Rb2S4ScY [P-3m1] | optB86b-vdW | V/N: 25 Å³/atom
ordered Hg0.5Zn0.5Se [R3m] | Stillinger-Weber (force field) (remark: without LO-TO splitting) | top zone-centre optical mode: 321 cm-1
Au2BaGa2 [I4/mmm], +1.5% uniaxial strain along [001] | rSCAN | density of states within about 0.2 eV of the Fermi energy: 0.530 states/eV per atom
SiZn3Zr2 [Pmm2], on the lattice of Zr2Zn3Ga | HSE12s | density of states within about 0.2 eV of the Fermi energy: 0.412 states/eV per atom
AlLuO8Ta2 [P2/m] | PET-OMAD-S (machine-learned potential) | min. optical phonon freq. at Γ (imag. as negative): 25.89 cm-1
Mo2NbReSe8 [Pmm2], -1.5% biaxial strain in the (010) plane | hybrid DFT (HSE06) | theoretical bandgap energy: 0.0 eV
Al3Pt [P-3m1] | WC | density of states within about 0.2 eV of the Fermi energy: 0.351 states/eV per atom | Fermi-surface average of v_F: 6.975 10⁵ m/s
Br6PdPt [R-3], on the lattice of NiPtBr6 | DFT (PBEsol) (remark: doubtful: a missing or small moment may come from starting with too little spin, or none; without LO-TO splitting) | top zone-centre optical mode: 218 cm-1
Ga3InNSb3 [P3m1] | DFT (r2SCAN) | density of states within about 0.2 eV of the Fermi energy: 0.196 states/eV per atom
CaINSr [R-3m] | DFT (PBEsol) | VRH shear modulus G: 30.83 GPa | Hill-averaged Young's modulus: 76.94 GPa | stiffness matrix element C11: 99.99 GPa | stiffness matrix element C12: 34.48 GPa | stiffness matrix element C13: 24.53 GPa
AuFePd4 [Pmmm] | BLYP | density of states within about 0.4 eV of the Fermi energy: 0.950 states/eV per atom | spin polarization near the Fermi level: -29.15 % | largest atomic spin magnetic moment: 3.143 μB
BeMnO4Zn2 [I-42m], -1.6% uniaxial strain along [110] | DFT (PBEsol) (remark: without LO-TO splitting) | top zone-centre optical mode: 669 cm-1
lithium fluoride (LiF) | DFT (LDA) | V/N: 8 Å³/atom [experiment: volume = 8.17 Å³/atom (diffraction)]
C2F6S [P21/m], at 1 GPa | rVV10 | V/N: 13 Å³/atom
NiZn2 [P-3m1] | DFT (r2SCAN) | density of states within about 0.2 eV of the Fermi energy: 0.583 states/eV per atom | Fermi-surface average of v_F: 5.066 10⁵ m/s
wurtzite ZnO [P63mc], +0.5% uniaxial strain along [1-100] | HISS (remark: without LO-TO splitting) | top zone-centre optical mode: 575 cm-1 [experiment: ZnO (P63mc): highest zone-centre phonon = 552 cm⁻¹ (the silent B1 mode, at 10 K, by inelastic neutron scattering, on a single crystal)]